Simulation summary

We ran r²SCAN+rVV10 on BeAl5C2N3 (R3m) (temperature: 300) and found that its lattice thermal conductivity along c at 300 K by the Boltzmann equation in r2SCAN is 33.32 W/(m K). We ran r²SCAN+rVV10 on Pt2SnS6 (No. 164) (temperature: 300) and found that its lattice thermal conductivity along c at 300 K by the Boltzmann equation in r2SCAN is 0.96 W/(m K). We ran DFT (r2SCAN) on LiCu3Ge2O6 (No. 12) (temperature: 300) and found that its lattice thermal conductivity along c at 300 K by the Boltzmann equation in r2SCAN is 35.49 W/(m K). When TlBiS4 (No. 54) (temperature: 300) is calculated with r²SCAN+rVV10, the lattice thermal conductivity along c at 300 K by the Boltzmann equation in r2SCAN is 0.81 W/(m K). When Cu3ZrTeI5 (No. 144) (temperature: 300) is calculated with r²SCAN+rVV10, the lattice thermal conductivity along c at 300 K by the Boltzmann equation in r2SCAN is 0.81 W/(m K). When K2CdZn2GeTe6 (No. 15) (temperature: 300) is calculated with DFT (r2SCAN), the lattice thermal conductivity along c at 300 K by the Boltzmann equation in r2SCAN is 0.18 W/(m K). When Mg2Pt3O8 (C2/m) (temperature: 300) is calculated with DFT (r2SCAN), the lattice thermal conductivity along c at 300 K by the Boltzmann equation in r2SCAN is 40.47 W/(m K). We ran DFT (r2SCAN) on Nd2BeO4 (P21/c) (temperature: 300) and found that its lattice thermal conductivity along c at 300 K by the Boltzmann equation in r2SCAN is 3.32 W/(m K). We ran DFT (r2SCAN) on MgGeTeO6 (No. 102) (temperature: 300) and found that its lattice thermal conductivity along c at 300 K by the Boltzmann equation in r2SCAN is 26.99 W/(m K). We ran DFT (r2SCAN) on Li6MgCl8 (No. 111) (temperature: 300) and found that its lattice thermal conductivity along c at 300 K by the Boltzmann equation in r2SCAN is 3.46 W/(m K). We ran DFT (r2SCAN) on chalcopyrite copper gallium telluride (temperature: 300) and found that its lattice thermal conductivity along c at 300 K by the Boltzmann equation in r2SCAN is 11.84 W/(m K). In experiments on it, the thermal conductivity is 5.5 W/(m K) (polycrystal, 97% dense, 300 K, absolute steady-state method). When 2H-cuprous aluminate (temperature: 300, grain: 1000) is calculated with DFT (r2SCAN), the lattice thermal conductivity along c at 300 K by the Boltzmann equation in r2SCAN is 81.22 W/(m K). In the lab, CuAlO2 (delafossite, R-3m) shows a thermal conductivity of 3.5 W/(m K) (298 K, bulk material). We ran DFT (r2SCAN) on ReAlGe (No. 107) (temperature: 300) and found that its lattice thermal conductivity along c at 300 K by the Boltzmann equation in r2SCAN is 18.18 W/(m K) and its rise in the lattice thermal conductivity in r2SCAN at 300 K with one isotope of each element is 3.0 %. When LiGe3As3 (C2/m) (temperature: 300) is calculated with r²SCAN+rVV10, the lattice thermal conductivity along c at 300 K by the Boltzmann equation in r2SCAN is 3.75 W/(m K). We ran DFT (r2SCAN) on PdPt3S4 (P42/m) (temperature: 300) and found that its lattice thermal conductivity along c at 300 K by the Boltzmann equation in r2SCAN is 24.15 W/(m K) and its rise in the lattice thermal conductivity in r2SCAN at 300 K with one isotope of each element is 8.8 %. When Na2CaCrRe2B9P15 (No. 8) (temperature: 300) is calculated with DFT (r2SCAN), the lattice thermal conductivity along c at 300 K by the Boltzmann equation in r2SCAN is 4.55 W/(m K).